crystal & symmetry & case & observed & theory & remark & result \\
\hline
trigonal Ba2 Cu6 In1 & P-3m1 & - & - & TM & - & average DOS within approximately ±0.2 eV of the Fermi level 0.527 states/eV per atom \\
orthorhombic As1 Cr1 O1 Si1 & Pmmn & spins up-down-up-down & - & HSE06 & - & theoretical band gap 0.00 eV \\
cubic Cu2 Mg1 Nb1 & Fm-3m & - & - & r2SCAN & - & D$_{calc}$ 6.867 g cm⁻³; mean nearest-neighbour distance 2.677 Å; cell length a 6.182 Å; average nearest-neighbor distance at the 8-coordinate Cu site 2.677 Å \\
Bi2Te3-type In$_2$Te$_3$ & - & at 2 GPa & - & HSE06+D3(BJ) & - & average DOS within approximately ±0.2 eV of the Fermi level 0.166 states/eV per atom \\
cubic Ag7 Ir1 & Fm-3m & on the lattice of IrPd7 & - & SevenNet-l3i5 (machine-learned potential) & - & VRH shear modulus G 47.15 GPa; E$_{VRH}$ 131.2 GPa; elastic stiffness c11 229.7 GPa; elastic stiffness c12 187.7 GPa; elastic stiffness c44 80.31 GPa; ν$_{VRH}$ 0.392 \\
TiNbSn2As2 & P4mm & - & - & PBEsol & - & lowest ω$_{opt}$(Γ) (< 0 if imaginary) 48.63 cm^-1 \\
CuCrO4 & Cmcm & +0.8% uniaxial strain along [100] & CuCrO4 (CrVO4 structure type, orthorhombic, Cmcm): a = 5.439, b = 8.972, c = 5.89 Å (300 K, Cmcm setting, x-ray powder diffraction, on the paper's own axes) & r2SCAN & doubtful: this method may have relaxed the cell to another structure than the given one & cell length a 5.553 Å; cell parameter along the b axis 8.045 Å; lattice parameter c 6.248 Å; D$_{calc}$ 4.272 g cm⁻³ \\
Hg2Sn2P3Sb & C2 & - & - & r2SCAN & - & mean atomic volume 27.6 Å³ per atom \\
triclinic Mn1 Na1 O2 & P-1 & on the lattice of AgMnO2 & - & TASK & - & magnetization M 0.00 Bohr magnetons per atom \\
orthorhombic ordered Sn$_{0.4}$Ge$_{0.6}$S & Immm & - & - & PBEsol & - & ΔH$_f$ -0.33 eV per atom \\
hexagonal Ge1 Ni1 Ti1 & P-6m2 & - & - & PBEsol & - & elastic stiffness c13 104.1 GPa; elastic stiffness c33 217.1 GPa; elastic stiffness c44 82.98 GPa; ν$_{VRH}$ 0.286; polycrystalline longitudinal sound velocity 6.194 km/s; v$_t$ (polycrystal) 3.392 km/s \\
Mg2CdI6 & C2/m & at 2 GPa & - & LDA & - & m$_e$* 0.44 mₑ \\
monoclinic Cl4 Hf2 O1 Te3 & Cm & - & - & r2SCAN-L & - & direction-averaged hole mass m$_h$ (harmonic mean) 1.975 mₑ \\
tetragonal Nb1 Rh2 & I4/mmm & - & - & HSE06 & - & average DOS within approximately ±0.2 eV of the Fermi level 0.597 states/eV per atom; mean Fermi velocity ⟨v$_F$⟩ 7.123 10⁵ m/s; VRH shear modulus G 83.16 GPa; E$_{VRH}$ 223.9 GPa; elastic stiffness c11 393.0 GPa; elastic stiffness c12 137.5 GPa \\
Cs2MoBr5I & I4mm & - & - & mBEEF & doubtful: it includes the strain energy of another functional's geometry & ΔH$_f$ -1.36 eV per atom \\
trigonal S1 Te7 V2 W2 & P3m1 & -2% biaxial strain in the (0001) plane & - & r2SCAN+rVV10 & - & mean atomic volume 24.1 Å³ per atom \\